First-principles data

formula & space group & functional & remark & result & lab value \\
\hline
marcasite-type RuSb2 & Pnnm & GGA-PBEsol & - & enthalpy of formation -0.2 eV per atom & formation enthalpy -50.39 kJ/mol (powder, high-temperature direct synthesis calorimetry) \\
thallium arsenic selenide (Tl3AsSe3) & R3m & SCAN & - & K_0 20 GPa & - \\
orthorhombic antimony trisulfide & - & PBEsol, harmonic, on the crystal relaxed again in that & without LO-TO splitting & maximum zone-center phonon frequency (no LO-TO splitting) 324 cm-1 & - \\
GdAlO3 perovskite & Pnma & r2SCAN0 & - & spin moment per Gd atom 6.90 μ_B & ordered moment 6.1 μB (for Gd, below 0.83 of the Néel temperature, neutron diffraction) \\
hafnium germanate (HfGeO4) & I41/a & LAK & - & K_0 235 GPa & bulk modulus 242 GPa \\
NaYbP2S6 & P-1 & BLYP & - & mean atomic volume 26 Å3/atom & - \\
cesium tellurium iodide (Cs2TeI6) & Fm-3m & SCAN & - & a-axis length 11.829 angstrom & a = 11.7 Å \\
orthorhombic cesium sulfate & - & RPBE & - & highest Γ-point phonon frequency including LO-TO splitting 1076 cm-1 & - \\